According to DFT-HSE06, MnFe2Co3 in P4/mmm, no. 123 ((110) biaxial strain, ε = -1.2%) has a calculated band gap of 0.00 eV.

According to vdW-DF-C09, TiSe2Br2 in C2/m (on the lattice of ZrSe2Br2) has a calculated band gap of 0.65 eV.

At the HSE06+D3(BJ) level, CdGa2GeO6 in P-3m1 shows a calculated band gap of 0.80 eV.

According to DFT-r2SCAN, CuGa2S3Br in Cm has a calculated band gap of 1.26 eV.

According to DFT (LDA), Cs2SiCl6 in Fm-3m, no. 225 has a calculated band gap of 3.01 eV.

According to DFT-HSE06, Mg2PN3 in Cmc21, no. 36 (uniaxially strained by +0.5% along [001]) has a calculated band gap of 5.08 eV. Measurements on unstrained Mg2PN3 (Cmc21) find a band gap of 5.0 eV (powder, diffuse reflectance).

At the TASK level, LiBaN in Pnma, no. 62 shows a calculated band gap of 1.55 eV.

According to B3PW91, TiSi2C3 in P3m1, no. 156 (uniaxially strained by -3% along [0001]) has a calculated band gap of 2.55 eV.

At the DFT-r2SCAN level, Zn5SSe4 in R3m, no. 160 ((11-20) biaxial strain, ε = +1.2%) shows a calculated band gap of 1.75 eV. In the lab, ZnS0.2Se0.8 (P63mc) shows a band gap of 2.84 eV (nanostructure, UV-vis absorption edge).

At the DFT-HSE06 level, MgPb4S4Se in C2/m, no. 12 shows a calculated band gap of 1.12 eV.

According to WC, LaZnIn2 in C2/m, no. 12 has a calculated band gap of 0.00 eV.

According to RS-DDH, Sr4TeSe3 in R-3m, no. 166 has a calculated band gap of 2.97 eV.

According to optB88-vdW, Al2PSb in R3m, no. 160 (uniaxially strained by +0.75% along [0001]) has a calculated band gap of 0.48 eV.

At the DFT-HSE06 level, Cu2HgSiS4 in Pc, no. 7 (+3% shear deformation between [001] and [010]) shows a calculated band gap of 1.95 eV.

At the DFT-HSE06 level, A15 V3Au ((110) biaxial strain, ε = +1.6%) shows a calculated band gap of 0.00 eV. As measured, unstrained V3Au (A15, Pm-3n) has a band gap of 0 eV (a metal, no gap).

According to DFT-HSE06, monoclinic ZrO2 (uniaxially strained by -1.2% along [010]) has a calculated band gap of 5.28 eV. In the lab, unstrained ZrO2 (P21/c) shows a band gap of 5.5 eV.

According to DFT-HSE06, Au2Ge2BiSb in Pm, no. 6 (uniaxially strained by +0.5% along [001]) (remark: doubtful: it relaxed to a cell whose proportions differ from the given one's by over 8%) has a calculated band gap of 0.00 eV.

At the DFT-HSE06 level, Ag2TeI4 in I4/m, no. 87 ((100) biaxial strain, ε = -0.8%) shows a calculated band gap of 2.43 eV.

At the TPSS level, ScNiSn in P63mc, no. 186 shows a calculated band gap of 0.00 eV.

At the DFT-HSE06 level, Pb2Sn2S3Te in Amm2, no. 38 shows a calculated band gap of 0.71 eV.

According to DFT-HSE06, HgZn4S5 in I-4, no. 82 has a calculated band gap of 2.68 eV.

At the DFT (LDA) level, Ir5Pt3 in P4/mmm, no. 123 (pressure: 7.5 GPa) shows a calculated band gap of 0.00 eV.

At the DFT-HSE06 level, Zr4Al in I4/m shows a calculated band gap of 0.00 eV.

According to DFT-HSE06, Sr2TaNbO7 in Cm, no. 8 has a calculated band gap of 5.77 eV.

According to r²SCAN+SOC, Ru2CuAl9 in P-3m1, no. 164 has a calculated band gap of 0.00 eV.

According to r²SCAN+D3(BJ), TaAu6Al in P4/mmm, no. 123 (with the lattice vectors of TaPt6Al) has a calculated band gap of 0.00 eV.

At the DFT (LDA) level, PdAu3N in Pm-3m shows a calculated band gap of 0.00 eV.

According to DFT-PBEsol, Ru6GeSi2 in P-62m, no. 189 has a calculated band gap of 0.00 eV.

At the DFT-r2SCAN level, fluorite CeO2 ((001) biaxial strain, ε = -1%) shows a calculated band gap of 2.19 eV. In experiments on unstrained CeO2 (Fm-3m), the band gap is 3.2 eV (bulk).

According to MS-PBEl, LaNiSiN in P4/nmm, no. 129 has a calculated band gap of 0.00 eV.

According to DFT-HSE06, K3Ag3Sb2 in R-3m, no. 166 has a calculated band gap of 1.75 eV.

At the HSE12s level, HfNbV4 in F-43m, no. 216 shows a calculated band gap of 0.00 eV.